Calculated properties

wurtzite MgSe in P6<sub>3</sub>mc, hexagonal | hybrid DFT (HSE06) | computed band gap E<sub>g</sub>: 3.60 eV; vs measured: MgSe (zinc blende, F-43m): band gap = 4.05 eV (300 K)
CuZn<sub>2</sub>AlTe<sub>4</sub> in I-42m, tetragonal | hybrid DFT (HSE06) | computed band gap E<sub>g</sub>: 2.19 eV
InSe in I4/mmm, tetragonal | hybrid DFT (HSE06) | computed band gap E<sub>g</sub>: 0.09 eV; vs measured: InSe (phase not stated): band gap = 1.25 eV
Hf<sub>6</sub>C<sub>5</sub> in C2/m, monoclinic | DFT (r2SCAN) | computed band gap E<sub>g</sub>: 0.00 eV
TaNiAl in Amm2, orthorhombic | DFT (r2SCAN) | computed band gap E<sub>g</sub>: 0.00 eV
Ti<sub>2</sub>ON in P4/mmm, tetragonal | DFT (r2SCAN) | computed band gap E<sub>g</sub>: 0.00 eV
NbSe<sub>2</sub>Cl<sub>2</sub> in P-1, triclinic | hybrid DFT (HSE06) | computed band gap E<sub>g</sub>: 1.87 eV
Sc2N in I41/amd | DFT (r2SCAN) | computed band gap E<sub>g</sub>: 0.00 eV
Y4Pd3Ga16 in P4/mmm | DFT-PBEsol | computed band gap E<sub>g</sub>: 0.00 eV
Ba6In2O in P21/c | hybrid DFT (HSE06) | computed band gap E<sub>g</sub>: 0.00 eV
Mg<sub>2</sub>C<sub>3</sub> in Pnnm, orthorhombic | hybrid DFT (HSE06) | computed band gap E<sub>g</sub>: 2.42 eV
AgCuZnSnSe<sub>4</sub> in I-4, tetragonal | HSE06+D3 | computed band gap E<sub>g</sub>: 0.94 eV; vs measured: AgCuZnSnSe4 (alloy, I-4): band gap = 1.12 eV (film)
Al5O6(BO3) in Cmc21 | hybrid DFT (HSE06) | computed band gap E<sub>g</sub>: 6.80 eV
CaV2O6 in C2/m | hybrid DFT (HSE06) | computed band gap E<sub>g</sub>: 4.44 eV
scheelite-type ThGeO<sub>4</sub> | hybrid DFT (HSE06) | computed band gap E<sub>g</sub>: 6.13 eV
ScInS<sub>3</sub> in R3c, rhombohedral | r2SCAN+rVV10 | computed band gap E<sub>g</sub>: 2.16 eV
InSbTe4 in P-1 | HSE06+D3 | computed band gap E<sub>g</sub>: 0.00 eV
Mg<sub>4</sub>MnTe<sub>5</sub> in I-4, tetragonal | hybrid DFT (HSE06) | computed band gap E<sub>g</sub>: 3.28 eV
BaGeO3 in P-1 | hybrid DFT (HSE06) | computed band gap E<sub>g</sub>: 5.14 eV
LiLa3MnO7 in P21/m | DFT (r2SCAN) | computed band gap E<sub>g</sub>: 3.02 eV
Ga<sub>2</sub>AlAs<sub>3</sub> in I-4m2, tetragonal | hybrid DFT (HSE06) | computed band gap E<sub>g</sub>: 1.82 eV
HgZnTeSe in R3m, rhombohedral | HSE06+D3 | computed band gap E<sub>g</sub>: 0.67 eV
HoY7O12 in I212121 | DFT (r2SCAN) (remark: 4f levels left out) | computed band gap E<sub>g</sub>: 4.66 eV
wolframite InTaO<sub>4</sub> | DD-r2SCANH with spin-orbit coupling | computed band gap E<sub>g</sub>: 6.22 eV
Cu<sub>2</sub>CdGeTe<sub>3</sub>S in Cm, monoclinic | hybrid DFT (HSE06) | computed band gap E<sub>g</sub>: 0.74 eV
K<sub>4</sub>GeSe<sub>4</sub> in Pnma, orthorhombic | r2SCAN+rVV10 | computed band gap E<sub>g</sub>: 2.24 eV; vs measured: K4GeSe4 (cubic): band gap = 2.46 eV
Cu2ZnSiTe2S2 in C2 | DD-RSH-CAM with spin-orbit coupling | computed band gap E<sub>g</sub>: 2.01 eV
In<sub>7</sub>Te in Fm-3m, cubic | DFT (r2SCAN) | computed band gap E<sub>g</sub>: 0.00 eV
Mg2In2SeS4 in P-3m1 | hybrid DFT (HSE06) | computed band gap E<sub>g</sub>: 1.34 eV
wurtzite ZnS in P6<sub>3</sub>mc, hexagonal | G0W0 with spin-orbit coupling | computed band gap E<sub>g</sub>: 3.75 eV; vs measured: band gap = 3.91 eV (2H, 2 K, gap at Gamma)
Li<sub>2</sub>Sr<sub>2</sub>Si<sub>5</sub>O<sub>13</sub> in P-1, triclinic | DD-r2SCANH with spin-orbit coupling | computed band gap E<sub>g</sub>: 8.71 eV
K<sub>2</sub>Al<sub>2</sub>Sb<sub>2</sub>O<sub>7</sub> in P-3m1, trigonal | r2SCAN0 | computed band gap E<sub>g</sub>: 5.48 eV